formula  space group  case  method  remark  result  observed
WP2  Cmc21  +4.5% shear strain between [010] and [100]  rVV10  -  calculated E_gap 0.00 eV  unstrained WP2 (Cmc21): band gap = 0 eV (a metal, no gap)
TaNbMo3  I4mm, No. 107  -  PBEsol  -  product of resistivity and electron mean free path in the ab plane 7.291 10⁻¹⁶ Ω m²; Poisson's ratio (Voigt–Reuss–Hill average) 0.320; longitudinal sound velocity vl (polycrystalline) 5.743 km/s; vt (polycrystal) 2.955 km/s; Debye temperature from elastic constants 390.0 K  -
Heusler Co2MnGa  -  -  WC  -  average DOS within approximately ±0.2 eV of the Fermi level 0.579 states/eV per atom; average band velocity magnitude at EF 1.894 10⁵ m/s; spin polarization near EF 73.45 %; maximum local spin moment 2.622 μB  ordered moment = 3 μB (L21, for Mn)
MnCo7  P4/mmm  -  PBEsol  -  net magnetic moment μ 1.20 μB per atom  -
CaRuO4  I41/a, No. 88  +1% (001) biaxial strain  r²SCAN+rVV10  -  volume per atom 12.8 Å³ per atom  -
ScRhSi  P-62m, No. 189  -  HSE06  doubtful: it includes the strain energy of another functional's geometry  formation energy from the elements -1.26 eV per atom  -
In2Ga3As5  I-4m2  on the lattice of In2Ga3Sb5  PBEsol  -  softest optical mode frequency at q = 0 (negative if unstable) 44.87 cm-1  -
cubic perovskite BaNbO3  -  -  HSE06  -  volume per atom 13.6 Å³ per atom  volume = 13.18 Å³/atom (diffraction)
InCuSb2  P2/m, No. 10  at the lattice parameters of InAuSb2  PBEsol  doubtful  average band velocity magnitude at EF 7.251 10⁵ m/s  -
Pb3Cd2SeTe4  R-3m, No. 166  -  LDA  without LO-TO splitting  top zone-centre optical mode 137 cm-1  -
BaPtSeO6  P312, No. 149  -  r²SCAN  doubtful  directionally averaged hole effective mass (harmonic mean) 5.661 m0  -
Pt2CuAl2  P3m1, No. 156  -  PBEsol  -  product of resistivity and electron mean free path in the ab plane 8.220 10⁻¹⁶ Ω m²; (ρλ)_c 16.23 10⁻¹⁶ Ω m²; Poisson's ratio (Voigt–Reuss–Hill average) 0.406; longitudinal sound velocity vl (polycrystalline) 4.402 km/s; vt (polycrystal) 1.753 km/s; Debye temperature from elastic constants 237.2 K  -
Sn3S4Se2  C2/m  -  LDA  -  calculated E_gap 0.75 eV  -
Ga5P2Sb3  I-4m2  -  PBEsol  -  softest optical mode frequency at q = 0 (negative if unstable) 44.64 cm-1; Tr(κL)/3 at 300 K 15.27 W m⁻¹ K⁻¹; basal-plane (⊥ c) lattice thermal conductivity at T = 300 K 17.59 W m⁻¹ K⁻¹; isotopically pure lattice thermal conductivity κ_pure at 300 K, averaged over x, y and z 15.58 W m⁻¹ K⁻¹  -
Mg2Y6Ga3Si  I4mm  -  PBEsol  without LO-TO splitting  top zone-centre optical mode 236 cm-1  -
SiP (silicon monophosphide)  P-3m1, No. 164  -  r²SCAN+rVV10  -  volume per atom 20.7 Å³ per atom  SiP (Cmc21): volume = 20.64 Å³/atom (293 K, diffraction)